{"compound": "rhombohedral Sc₂H₃Cl₂", "space_group": "R3̄m, No. 166", "method": "r2SCAN+rVV10", "ΔEf [eV per atom]": -1.32}
{"compound": "triclinic potassium indium fluoride KInF₃", "space_group": "P1̄, No. 2", "method": "r²SCAN", "ΔEf [eV per atom]": -2.70}
{"compound": "matlockite-type YOCl", "method": "HSE", "ΔEf [eV per atom]": -3.25, "experimental value": "formation enthalpy -1005 kJ/mol, or -3.472 eV/atom (powder, 298 K, solution calorimetry in 4 N HCl)"}
{"compound": "tetragonal francium uranium tantalum oxide FrUTaO₆", "space_group": "P4₁22, No. 91", "method": "r²SCAN", "ΔEf [eV per atom]": -3.08}
{"compound": "CrB-type YGe", "space_group": "Cmcm, No. 63", "method": "r²SCAN", "ΔEf [eV per atom]": -0.98}
{"compound": "hexagonal lutetium niobium nitride LuNbN₂", "space_group": "P6₃/mmc, No. 194", "method": "r²SCAN", "ΔEf [eV per atom]": -1.74}
{"compound": "NH₄Br phase III", "method": "r2SCAN+rVV10", "ΔEf [eV per atom]": -0.60, "experimental value": "NH4Br (solid, Pm-3m): formation enthalpy -270.8 kJ/mol (298 K)"}
{"compound": "monoclinic strontium vanadium oxide SrV₂O₆", "space_group": "C2/m, No. 12", "method": "r²SCAN", "ΔEf [eV per atom]": -2.80}
{"compound": "Ca3Cu4Cd4", "space_group": "I-43m", "method": "r²SCAN", "ΔEf [eV per atom]": -0.16}
{"compound": "trigonal Nb₂NS₂", "space_group": "P3̄m1, No. 164", "method": "DFT-LDA", "ΔEf [eV per atom]": -1.28}
{"compound": "trigonal potassium platinum scandium telluride KPtScTe₄", "space_group": "P3m1, No. 156", "method": "rev-vdW-DF2", "ΔEf [eV per atom]": -0.82}
{"compound": "tetragonal calcium osmium aluminum boride CaOs₂Al₂B", "space_group": "P4/mmm, No. 123", "method": "r2SCAN+rVV10", "ΔEf [eV per atom]": -0.40}
{"compound": "cubic barium bismuth scandium oxide Ba₂BiScO₆", "space_group": "Fm3̄m, No. 225", "method": "r²SCAN", "ΔEf [eV per atom]": -2.68}
{"compound": "Cs3(CO3)F", "space_group": "R-3c", "method": "r²SCAN", "ΔEf [eV per atom]": -2.11}
{"compound": "KNbN2", "space_group": "Pna21", "method": "HSE", "ΔEf [eV per atom]": -0.86}
{"compound": "monoclinic NaPS₃", "space_group": "Pm, No. 6", "method": "r2SCAN+rVV10", "ΔEf [eV per atom]": -0.60}
{"compound": "trigonal lithium beryllium oxide Li₂BeO₂", "space_group": "P3̄m1, No. 164", "method": "r2SCAN+rVV10", "ΔEf [eV per atom]": -2.04}
{"compound": "AcC2", "space_group": "I4/mmm", "method": "r²SCAN", "ΔEf [eV per atom]": -0.26}
{"compound": "orthorhombic CdBr₂·H₂O", "space_group": "Pnma, No. 62", "method": "r2SCAN+rVV10", "ΔEf [eV per atom]": -1.03}
{"compound": "hexagonal lithium magnesium aluminum boride LiMg₂Al₂B₁₀", "space_group": "P6/mmm, No. 191", "method": "r²SCAN", "ΔEf [eV per atom]": -0.17}
{"compound": "Nb2BiH2Te", "space_group": "R3m", "method": "GGA-PBE", "ΔEf [eV per atom]": -0.18}
{"compound": "CaNiF6", "space_group": "R-3", "method": "r2SCAN+U", "ΔEf [eV per atom]": -2.59}
{"compound": "tetragonal lithium nickel iron oxide LiNi₂FeO₄", "space_group": "I4/mmm, No. 139", "method": "HSE", "ΔEf [eV per atom]": -1.70}
{"compound": "orthorhombic KPt₃(CN)₇", "space_group": "Ama2, No. 40", "method": "r²SCAN", "ΔEf [eV per atom]": 0.06}
{"compound": "AuRhS2", "space_group": "R-3m", "method": "r²SCAN", "ΔEf [eV per atom]": -0.50}
{"compound": "monoclinic ordered Mg₀.₂₅Hg₀.₂₅Cd₀.₅Te", "space_group": "C2, No. 5", "method": "r2SCAN+rVV10", "ΔEf [eV per atom]": -0.45}
{"compound": "tetragonal lithium iridium silicide LiIrSi₄", "space_group": "I4/mcm, No. 140", "method": "r²SCAN", "ΔEf [eV per atom]": -0.34}
{"compound": "rhombohedral ZnSi(BO₃)₂", "space_group": "R3̄, No. 148", "method": "HSE", "ΔEf [eV per atom]": -2.36}
{"compound": "Na2Sm3O(BO3)3", "space_group": "Cm", "method": "r²SCAN", "ΔEf [eV per atom]": -3.04}
{"compound": "monoclinic Cs₂Ge₂O₅", "space_group": "Cc, No. 9", "method": "r²SCAN", "ΔEf [eV per atom]": -1.91}
{"compound": "monoclinic KH₃TeO₄", "space_group": "P2₁, No. 4", "method": "r2SCAN+rVV10", "ΔEf [eV per atom]": -1.26}
{"compound": "triclinic scandium oxide Sc₈O₁₁", "space_group": "P1̄, No. 2", "method": "r²SCAN", "ΔEf [eV per atom]": -3.69}